Computed values

PBEsol+SOC predicts that RuPt2Ni2Co5 (P4mm, tetragonal) has an average DOS within approximately ±0.2 eV of the Fermi level of 1.618 states/eV per atom, a largest atomic spin magnetic moment of 1.799 μB and a magnitude of the largest atomic orbital magnetic moment of 0.095 μB.
PBEsol gives YNiAlGa (Cmc21, orthorhombic) a volume per atom of 17.0 Å³ per atom.
As measured, unstrained Cu2ZnSnSe4 (I-4) has a band gap of 1.0 eV. HSE06 gives kesterite CZTSe ((110) in-plane biaxial strain of +0.75%) a theoretical band gap of 0.76 eV.
r2SCAN+SOC gives Hf2Pd3Au4 (C2/m, monoclinic) an average DOS within approximately ±0.2 eV of the Fermi level of 0.297 states/eV per atom.
HSE06 gives Li3NbS2Se2 (Cmm2) (-1.6% biaxial strain in the (100) plane) a volume per atom of 28.9 Å³ per atom.
MACE-MPA-0 (machine-learned potential) gives Fe7Ni3 (C2/m) (remark: without LO-TO splitting) a maximum zone-center phonon frequency (no LO-TO splitting) of 222 cm^-1.
N12 predicts that Sn5STe4 (Imm2) (+3% biaxial strain in the (100) plane, other dimensions held) has an E(ε) − E(0) of 10.64 meV/atom and an average in-plane stress (tensile positive) of 1.646 GPa.
rMS-RPBEl gives InBN2 (P3m1, trigonal) a directionally averaged hole effective mass (harmonic mean) of 0.343 m_e.
HSEsol predicts that RbTaBr6 (R-3m, rhombohedral) has a theoretical minimum direct energy gap of 3.059 eV and a directionally averaged hole effective mass (harmonic mean) of 1.751 m_e.
PET-OMAD-S (machine-learned potential) gives In3Al2PSb4 (C2, monoclinic) a volume per atom of 30.1 Å³ per atom.
PET-MAD-S 1.6 (machine-learned potential) predicts that Ca4SnTe5 (I4/mmm, tetragonal) (under an applied pressure of 6 GPa) has a volume per atom of 28.9 Å³ per atom.
PET-OMat-S (machine-learned potential) predicts that Y3ZrAs4 (Cmmm, orthorhombic) has a polycrystalline shear modulus in the Voigt-Reuss-Hill approximation of 53.27 GPa, a polycrystalline Young's modulus (Hill) of 132.0 GPa, a Poisson's ratio (Hill) of 0.239, a longitudinal sound velocity vl (polycrystalline) of 5.161 km/s, a transverse sound velocity vt of the polycrystalline aggregate of 3.023 km/s and a Debye temperature (elastic) of 348.8 K.